Calculations on BiN2O8Tl [P2/c, No. 13] with HSE06 yield a calculated band gap E_g of 2.75 eV.
Calculations on KNaS [Pnma] with HSE06 yield a calculated band gap E_g of 3.70 eV.
Calculations on TlBi(AsO4)2 [C2] with HSE06 yield a calculated band gap E_g of 3.16 eV.
With r²SCAN+rVV10, we obtain for BaCuPo3Y [Cmcm, No. 63] a calculated band gap E_g of 0.62 eV.
Calculations on BClO [Pca2_1, No. 29] with DD-r²SCANH yield a calculated band gap E_g of 9.53 eV.
With HSE06, we obtain for INbO2 [Pnma, No. 62] a calculated band gap E_g of 1.67 eV.
With r²SCAN, we obtain for AlF4Na [C2, No. 5] a calculated band gap E_g of 7.47 eV.
Calculations on AlNaS2 [P3m1, No. 156] with r²SCAN+rVV10 yield a calculated band gap E_g of 1.11 eV.
Calculations on O12W3Y2 [R32, No. 155] with HSE06 yield a calculated band gap E_g of 6.11 eV.
With r²SCAN, we obtain for La3N4Th [R3m, No. 160] a calculated band gap E_g of 0.00 eV.
Calculations on Dy2NiCu2Ge5 [P4mm] with r²SCAN (remark: 4f levels left out) yield a calculated band gap E_g of 0.00 eV.
Calculations on CF2NY3 [R3m, No. 160] with HSE06 yield a calculated band gap E_g of 1.33 eV.
Calculations on C4Ta3Zr [R-3m, No. 166] with r²SCAN yield a calculated band gap E_g of 0.00 eV.
Calculations on NbO3Rb [R3m, No. 160] with HSE06 yield a calculated band gap E_g of 4.01 eV.
Calculations on Li2SiTe3 [Cmc2_1, No. 36] with HSE06 yield a calculated band gap E_g of 1.99 eV.
Calculations on Ca2F7Y [C2, No. 5] with HSE06 yield a calculated band gap E_g of 9.41 eV.
With HSE06, we obtain for Mg3O5Ti2 [R-3m, No. 166] a calculated band gap E_g of 1.83 eV.
With HSE06, we obtain for MgNa2Sn [P6_3/mmc, No. 194] a calculated band gap E_g of 0.26 eV.
With r²SCAN, we obtain for WPt2 [Immm] a calculated band gap E_g of 0.00 eV.
Calculations on RbK3(O2)2 [C2] with HSE06 yield a calculated band gap E_g of 4.09 eV.
In experiments on Ag3BrS (cubic anti-perovskite, Pm-3m), the band gap is 0.97 eV (film, photothermal deflection spectroscopy). With HSE06, we obtain for Ag3BrS [R-3c, No. 167] a calculated band gap E_g of 1.67 eV.
With optB86b-vdW, we obtain for NbSe4Te [Cmc2_1, No. 36] a calculated band gap E_g of 0.00 eV.
With r²SCAN, we obtain for Mg2HfCo4B4 [I4/mmm] a calculated band gap E_g of 0.00 eV.
With HSE06, we obtain for CsMgBr3 [P63/mmc] a calculated band gap E_g of 5.46 eV.
Calculations on GeI2La2 [R-3m, No. 166] with HSE06 yield a calculated band gap E_g of 0.66 eV.
With HSE06, we obtain for BiO8Sb2Tl [C2, No. 5] a calculated band gap E_g of 2.48 eV.
With HSE06, we obtain for La5Si3N9 [Cmce] a calculated band gap E_g of 2.92 eV.
Calculations on AlFO [Pmmn, No. 59] with r²SCAN+D4 yield a calculated band gap E_g of 6.67 eV.
With HSE06, we obtain for Cs3BN2 [I4/mmm] a calculated band gap E_g of 2.45 eV.
Calculations on defect chalcopyrite Al2HgTe4 with HSE06 yield a calculated band gap E_g of 1.96 eV.
With PBE, we obtain for rock-salt NPa a calculated band gap E_g of 0.00 eV.
With r²SCAN+rVV10, we obtain for In3Rh2Ti3 [P-62m, No. 189] a calculated band gap E_g of 0.00 eV.